Computed values

As measured, CeO2 (Fm-3m) has a band gap of 3.2 eV (approximate value). HSEsol predicts that fluorite CeO₂ has a theoretical band gap of 3.58 eV.

As measured, ZnAs2 (P21/c) has a band gap of 0.98 eV (300 K, exciton line in transmission plus binding energy). HSE06 gives orthorhombic zinc arsenide ZnAs₂ in Pna2₁ a theoretical band gap of 1.68 eV.

HSEsol predicts that the (110) surface of Ge2Si3 in C2/c (9.3 Å film, hydrogen-capped) has a theoretical band gap of 1.89 eV.

HSEsol+SOC gives orthorhombic Ta₂NbWIr intermetallic in Fmm2 a theoretical band gap of 0.00 eV.

HSE06 predicts that the (100) surface of NbRh5 in Cmmm (5.7 Å film) has a theoretical band gap of 0.00 eV.

HSE06 gives rhombohedral potassium platinum fluoride KPtF₆ in R3̄m a theoretical band gap of 0.00 eV.

HSEsol predicts that VSnS4 in Imma has a theoretical band gap of 0.00 eV.

HSE06 gives tetragonal PtCu₄ intermetallic in I4/mmm a theoretical band gap of 0.00 eV.